{"formula": "Ta₅W", "sg": "P4/mmm", "xc": "r2SCAN", "DOS within ~0.2 eV of EF [states/eV per atom]": 1.069}
{"formula": "Zr5TaSi4", "sg": "P4/m", "xc": "r2SCAN", "a-axis lattice constant [Å]": 6.976, "lattice parameter c [Å]": 3.733}
{"formula": "Au₆Ag₂In", "sg": "C2/m", "xc": "r2SCAN", "remark": "doubtful", "DOS within ~0.2 eV of EF [states/eV per atom]": 0.235}
{"formula": "In₄GaAl₃N₈", "sg": "Pm", "case": "Sc on the In site (site 2 of 4), 1/8 substitution", "xc": "optPBE-vdW", "remark": "doubtful: it includes the strain energy of another functional's geometry", "substitution energy E_sub [eV]": -3.6}
{"formula": "C40 CrSi2", "sg": "P6222", "case": "W substituting for Cr, 1 in 9", "xc": "HSE06", "remark": "doubtful: it includes the strain energy of another functional's geometry", "substitution energy E_sub [eV]": -0.5}
{"formula": "Ca₂IrPt₃Al₄", "sg": "C222", "case": "Sn on the Al site (site 1 of 3), 1/12 substitution", "xc": "r2SCAN", "a-axis lattice constant [Å]": 6.021, "unit-cell parameter b [Å]": 6.025, "lattice parameter c [Å]": 10.29, "⟨d⟩ from the doped site to its 4 NNs [Å]": 2.646, "volume change per atom [%]": 1.433}
{"formula": "Y₃NiIn₅", "sg": "P6̄2m", "case": "(101̄0) face, thickness t = 19.1 Å", "xc": "HSEsol", "WF [eV]": 3.8}
{"formula": "HfIrCu₄", "sg": "F4̄3m", "xc": "LDA", "DOS within ~0.4 eV of EF [states/eV per atom]": 0.609}
{"formula": "H₂MoO₃Cl₂", "sg": "Pmn2₁", "case": "Ta on the Mo site, 1/4 substitution", "xc": "LDA", "calculated width of the largest electronic gap close to EF [eV]": 1.764, "calculated E_gap (HOMO-LUMO) [eV]": 0.112}
{"formula": "delafossite CuInO2", "sg": "R-3m", "xc": "DD-RSH-CAM", "calculated band gap [eV]": 2.5}
{"formula": "kotulskite (PdTe)", "sg": "P63/mmc", "measured": "formation enthalpy -37.7 kJ/mol (kotulskite, 298.15 K)", "xc": "r2SCAN", "formation energy per atom [eV atom⁻¹]": -0.4}
{"formula": "CsSnBi", "sg": "P6₃mc", "xc": "PBEsol", "formation energy per atom [eV atom⁻¹]": -0.3}
{"formula": "Ta₃Mo₅", "sg": "R3m", "case": "neutral antisite Ta on the Mo sublattice (site 1 of 5), 32-atom supercell", "xc": "PBEsol", "DOS within ~0.4 eV of EF [states/eV per atom]": 0.582}
{"formula": "Mg2Cd4TeSe5", "sg": "P1", "xc": "r2SCAN", "formation energy per atom [eV atom⁻¹]": -0.9}
{"formula": "β-moly disilicide", "xc": "r2SCAN", "remark": "doubtful: two programs disagree under PBEsol", "imaginary refractive index (589 nm)": 2.633}
{"formula": "Sc₄Au₃Ge", "sg": "R3̄m", "xc": "PBEsol", "DOS within ~0.2 eV of EF [states/eV per atom]": 0.766, "Voigt–Reuss–Hill shear modulus [GPa]": 13.62, "Young's modulus (Voigt–Reuss–Hill average) [GPa]": 39.20, "elastic modulus C11 [GPa]": 162.2, "elastic modulus C12 [GPa]": 93.56, "elastic modulus C13 [GPa]": 79.05}
{"formula": "Ga₂PSb", "sg": "Cm", "xc": "HSE06", "formation energy per atom [eV atom⁻¹]": -0.3}
{"formula": "RuO2", "sg": "C2/m", "case": "N substituting for O (site 1 of 3), 1 in 24", "xc": "PBEsol", "DOS within ~0.4 eV of EF [states/eV per atom]": 0.656}
{"formula": "Ti₃Cu₂O", "sg": "P4₁32", "case": "Mn on the Cu site, 1/8 substitution", "xc": "TM", "DOS within ~0.4 eV of EF [states/eV per atom]": 0.924, "spin polarization ratio near the Fermi energy [%]": 2.36, "total spin magnetic moment of the cell [μB]": 0.632, "maximum spin magnetic moment on a single atom [μB]": 2.804}
{"formula": "K2SrCd2O4", "sg": "C2/m", "case": "(010) surface, 5.6 Å film", "xc": "PBEsol", "conduction band minimum below the vacuum level [eV]": 2.4}
{"formula": "USeO₅", "sg": "P2₁/m", "case": "N on the O site (site 1 of 3), 1/20 substitution", "xc": "HSE06+D3(BJ)", "calculated width of the largest electronic gap close to EF [eV]": 2.877, "calculated E_gap (HOMO-LUMO) [eV]": 2.877, "total spin magnetic moment of the cell [μB]": 1, "maximum spin magnetic moment on a single atom [μB]": 0.619}
{"formula": "AgCl", "sg": "R3m", "measured": "AgCl (Fm-3m): smallest direct gap 5.1 eV (roughly, at an unstated temperature, from the absorption edge)", "xc": "HSE06", "calculated minimum direct band gap [eV]": 2.576}
{"formula": "B₃N₂As", "sg": "I4̄m2", "case": "(100) face, thickness t = 8.5 Å", "xc": "HSE06", "remark": "doubtful: the run may have ended in a false, metastable or unconverged electronic or spin state", "WF [eV]": 4.1}
{"formula": "Ca₂PtZn₃Ga₄", "sg": "P4̄m2", "case": "neutral antisite Ga on the Ca sublattice, 30-atom host supercell, chemical potentials taken from the elemental phases", "xc": "PET-OMat-S (machine-learned potential)", "formation energy [eV]": 2.3}